Zr$_{3}$Ag$_{5}$ (No. 123), (110) face, film thickness 9.4 Å / HISS / density of states N(E) averaged over approximately E$_{F}$ ± 0.2 eV 0.425 states/eV per atom
Ni3Cu2Ga (C2/m) / SevenNet-l3i5 (machine-learned potential) (remark: doubtful) / volume per atom 11.4 Å3/atom
HfSnPtS$_{6}$ (No. 8) / GLLB-SC / m$_{h}$* (harmonic average over directions) 1.213 m_0
AgCu3Zn4 (P4/mmm), Cd substituting for Cu (site 3 of 3), 1 in 12 / r²SCAN (remark: doubtful: the k-mesh, or the interpolation on it, may be too coarse) / length of lattice vector a 3.951 Å / lattice constant c 6.947 Å
ordered Cd$_{0.5}$Zn$_{0.5}$Se (No. 122) / M06 / calculated maximum bandgap in the neighbourhood of the Fermi energy 2.223 eV / calculated ε(lowest unoccupied) − ε(highest occupied) 2.223 eV; vs measured: Cd0.5Zn0.5Se (alloy, F-43m): band gap = 2.1 eV (experimental value quoted from Adachi's 2009 compilation)
chalcopyrite silver indium diselenide / PET-MAD-S 1.6+D3(BJ) (machine-learned potential) / formation enthalpy -0.50 eV/atom; vs measured: formation enthalpy = -241.8 kJ/mol
Ti2CF2 (P-3m1), sheet, 2 layers / r²SCAN+D3(BJ) / density of states N(E) averaged over approximately E$_{F}$ ± 0.2 eV 0.353 states/eV per atom
Li$_{3}$NbO$_{4}$ (trilithium niobate) (No. 139), (100) face, film thickness 10.2 Å / HSE06 / surface energy per unit area 0.51 J/m2
CaMgCu (No. 57), (100) face, film thickness 11.4 Å / MACE-MPA-0 (machine-learned potential) / surface energy per unit area 0.55 J/m2
ordered BeHgS$_{0.5}$Te$_{1.5}$ (No. 25), substitutional Mg on the Be site (Mg$_{Be}$) (next to 4 Te), site fraction 1/8 / r²SCAN+rVV10 / calculated maximum bandgap in the neighbourhood of the Fermi energy 0.548 eV / calculated ε(lowest unoccupied) − ε(highest occupied) 0.548 eV
AuAg$_{8}$ (No. 139), (100) face, film thickness 12.9 Å / HSE06 / WF 4.05 eV
paraelectric barium monoaluminate, substitutional Zr on the Al site (Zr$_{Al}$), site fraction 1/12 / HLE17 / M$_{tot}$ per cell 0.996 Bohr magnetons / highest spin magnetic moment among all atomic sites 0.161 Bohr magnetons